DFT results

CuPt-ordered InAlP2 (space group R3m) / HSEsol / calculated lowest direct band-gap energy E_dir 2.402 eV [experiment: Al0.5In0.5P (alloy, F-43m): smallest direct gap = 2.69 eV (film, 5 K)]
Ni6CuIn3Au2 intermetallic (space group Pmm2, orthorhombic) / PBEsol / mean atomic volume 15.7 A^3/atom
copper aluminum telluride (CuAlTe2) (space group I-42d, tetragonal) / PBEsol / mean atomic volume 26.9 A^3/atom
wurtzite InP (space group P63mc) / LDA / lattice constant a 4.111 Å / lattice parameter c 6.753 Å / mass per unit volume 4.899 g/cc / average distance from each atom to its closest neighbor 2.521 Å / shortest interatomic contact 2.521 Å [experiment: InP (P63mc): a = 4.142, c = 6.801 Å (nanostructure, X-ray diffraction); InP (cubic -43m, F-43m): density = 4787 kg/m³]
CdCaC2O6 (space group P2_1/c, monoclinic) / PBE / conduction-band effective mass 0.82 m0
dhcp Co (0001), 6.0 Å thick / LDA / density of states within about 0.2 eV of the Fermi energy 1.217 states/eV per atom / near-E_F spin polarization -71.67 % / maximum atom-resolved spin moment 1.659 μB
PtCuAl4 intermetallic (space group P4/mmm, tetragonal) / PBE / elastic stiffness coefficient c33 159.5 GPa / elastic stiffness coefficient c44 45.31 GPa / Poisson's ratio ν_H in the Hill approximation 0.327 / longitudinal sound velocity v_l (polycrystalline) 5.247 km s⁻¹ / transverse sound velocity v_t of the polycrystalline aggregate 2.663 km s⁻¹ / θ_D from the mean sound velocity 346.0 K
barium strontium zinc sulfide (BaSr7Zn4S12) (space group Pm, monoclinic) / PBE / mass per unit volume 3.949 g/cc / average distance from each atom to its closest neighbor 2.581 Å / lattice constant a 8.576 Å / cell length b 4.105 Å / lattice parameter c 16.68 Å / conventional-cell β 90.06 deg
α-CsHF2 (space group I4/mcm, tetragonal) / PBEsol / lattice constant a 6.103 Å / lattice parameter c 7.692 Å [experiment: a = 6.14, c = 7.84 Å (α, 313 K)]
copper zinc oxide (CuZnO2) (space group P3m1, trigonal), substitutional nitrogen on the oxygen site (NO) (site 2 of 6), 1 out of 18 / SevenNet-l3i5 (machine-learned potential) / energy of substitution 3.67 eV
cubic GaN (110), 9.7 Å thick / PBE / ionization energy 5.75 eV [experiment: GaN (P63mc): ionisation energy = 7.5 eV (p-type; sum of electron affinity and band gap)]
aluminum antimonide (AlSb) (space group F-43m, cubic), (110) slab, 17.4 Å thick / RPBE+D3 / calculated bandgap energy 0.68 eV [experiment: bulk AlSb (zincblende, F-43m): band gap = 1.6 eV (0 K)]